Simulation summary

Q: What does DFT-PBEsol give for CaCd₂Sb₂ (space group P-3m1)?
A: The Hill shear modulus is 19.71 GPa, the polycrystalline Young's modulus (Hill) is 51.73 GPa, the elastic stiffness coefficient c11 is 85.38 GPa, the elastic stiffness coefficient c12 is 34.60 GPa, the elastic stiffness coefficient c13 is 26.36 GPa and the elastic stiffness coefficient c33 is 71.44 GPa.

Q: What does r²SCAN+rVV10 give for MoVS₃Se (space group P3m1)?
A: The electronic DOS in a window of about ±0.2 eV centered on the Fermi energy is 0.174 states/eV per atom, the spin polarization near the Fermi level is -60.91 % and the maximum site-projected spin moment is 0.965 μB.

Task: estimate the DFT-PBEsol result for Na₄Br₃Cl (space group Pm-3m) (on the lattice of Ag4Br3Cl).
Answer: lowest ω_opt(Γ) (< 0 if imaginary) 50.97 cm-1

Task: estimate the HSE06@PBE result for Ga₄Al₂P₃As₃ (space group Cm) (+3% uniaxial strain along [010]).
Answer: calculated minimum vertical band gap 1.430 eV

Q: What does DFT-PBEsol give for Sn₃SiSe₈ (space group Pmmm)?
A: The electronic DOS in a window of about ±0.4 eV centered on the Fermi energy is 0.430 states/eV per atom.

Experimentally, WO2 (P21/c) has a volume of 11.09 Å³/atom (diffraction).
Q: What does DFT-PBEsol give for rutile tungsten dioxide (space group P4₂/mnm)?
A: The average volume per atom is 11 Å³ per atom.

Q: What does PBE+D3(BJ) give for CdSnO₂ (space group P4/nmm) (at 1.5 GPa)?
A: The hole effective mass (harmonic mean over directions) is 0.772 m_0.

Q: What does PBE+D3(BJ) give for Mo₄SSe₇ (space group P3m1) (-3.6% biaxial strain in the (0001) plane)?
A: The strain along the (0001) plane normal is 1.518 %.

Q: What does WC give for an ultrathin sheet of BiSbSeTe₂ (remark: doubtful)?
A: The electron affinity (EA) is 4.2 eV.

Q: What does PET-OMat-S (machine-learned potential) give for GeTaCSn (space group Pmm2) (remark: doubtful: it relaxed to a cell whose proportions differ from the given one's by over 8%)?
A: The lowest ω_opt(Γ) (< 0 if imaginary) is 34.04 cm-1.

Q: What does DFT-PBEsol give for LuLaTa₂O₈ (space group P2) (remark: doubtful: it includes the strain energy of another functional's geometry)?
A: The formation energy is -3.2 eV atom⁻¹.

Task: estimate the DFT-PBEsol result for Hf₃ZrO₈ (space group Pmm2) (+2.25% biaxial strain in the (100) plane).
Answer: a-axis length 3.500 Å, lattice constant b 7.281 Å, lattice parameter c 5.258 Å, ρ 9.352 g/cm³, ⟨dNN⟩ 2.050 Å and minimum distance from Zr to its nearest neighbors 2.048 Å

Q: What does PBE0@PBE give for antifluorite K2O (space group Fm-3m) (+1.6% uniaxial strain along [111])?
A: The calculated minimum vertical band gap is 4.537 eV.

Task: estimate the DFT (r2SCAN) result for Hf₂ZrO₆ (space group P-3m1).
Answer: effective mass of electrons 1.05 m_0

Task: estimate the DFT-PBEsol result for hafnium titanate (space group Pmn2₁) (-3% uniaxial strain along [010]).
Answer: average volume per atom 18 Å³ per atom

Task: estimate the DFT (r2SCAN) result for Cd₄HgSe₂Te₃ (space group Imm2) (+1% biaxial strain in the (100) plane, other dimensions held).
Answer: calculated bandgap energy 0.5 eV

Q: What does rev-vdW-DF2 give for BeMnAsCl (space group Cm) (on the lattice of BeMnPCl)?
A: The calculated bandgap energy is 0.0 eV.

Q: What does DFT-PBE give for In₂GaAlO₆ (space group R3)?
A: The formation energy is -2.0 eV atom⁻¹.

Task: estimate the DFT-PBE result for LiScSTe (space group Pmm2) (-2% biaxial strain in the (001) plane).
Answer: average volume per atom 22 Å³ per atom

Task: estimate the PBE0@PBE result for RbH₈InN₄ (space group P4/n) (+1.5% biaxial strain in the (001) plane).
Answer: calculated minimum vertical band gap 4.763 eV

Q: What does DFT (LDA) give for InScAl2O6 (space group Cm)?
A: The average volume per atom is 10 Å³ per atom.

Task: estimate the DFT-PBE result for an ultrathin sheet of TiZrTaSe₆ (on the lattice of HfZrTaSe6).
Answer: calculated bandgap energy 0.0 eV

Q: What does DFT-PBEsol give for PbLaScO₄ (space group I4mm) (+3% uniaxial strain along [001], other dimensions held)?
A: The calculated minimum vertical band gap is 1.927 eV.

Experimentally, Mn (cubic) has a density of 7.4 g/cm³ (293 K).
Q: What does DFT-PBE give for manganese metal (space group Fm-3m) (remark: doubtful)?
A: The a-axis length is 3.508 Å, the ρ is 8.450 g/cm³, the ⟨dNN⟩ is 2.481 Å, the minimum distance from Mn to its nearest neighbors is 2.481 Å and the longest Mn–neighbour distance in the first coordination sphere is 2.481 Å.

Task: estimate the PBE+D3(BJ) result for Ga₄Te₂SeS (space group P3m1) (-1.6% uniaxial strain along [11-20]).
Answer: average volume per atom 26 Å³ per atom

Task: estimate the DFT (r2SCAN) result for Cd₂SSe (space group Cm) (Cm order with 50% unlike pairs).
Answer: ρ 5.135 g/cm³, ⟨dNN⟩ 2.577 Å, a-axis length 15.70 Å, lattice constant b 4.255 Å, lattice parameter c 10.11 Å and lattice parameter β (conventional cell) 105.3 deg

Q: What does DFT (LDA) give for GaVCGe (space group P3m1) (at 4.5 GPa)?
A: The electronic DOS in a window of about ±0.2 eV centered on the Fermi energy is 0.578 states/eV per atom and the spin polarization near the Fermi level is 5.85 %.

Task: estimate the DFT-PBE result for Zr3N4 (space group I-43d).
Answer: formation energy -1.4 eV atom⁻¹

Q: What does DFT (LDA) give for an ultrathin sheet of BiSbI₆ (+2% uniaxial strain along a shortest lattice vector)?
A: The strain energy Es is 1.040 meV per atom and the uniaxial stress (tension positive) is 0.278 N/m.

Task: estimate the PET-OMat-S (machine-learned potential) result for CsRbAu₂ (space group P4/mmm).
Answer: lowest ω_opt(Γ) (< 0 if imaginary) 32.61 cm-1

Task: estimate the DFT-PBE result for CuGaW₂O₈ (space group P2) (-0.75% biaxial strain in the (100) plane).
Answer: calculated bandgap energy 0.6 eV

Q: What does DFT-PBEsol give for CdBe₃Te₄ (space group Cm)?
A: The ρ is 5.408 g/cm³, the ⟨dNN⟩ is 2.482 Å, the a-axis length is 15.33 Å, the lattice constant b is 4.086 Å, the lattice parameter c is 7.159 Å and the lattice parameter β (conventional cell) is 117.1 deg.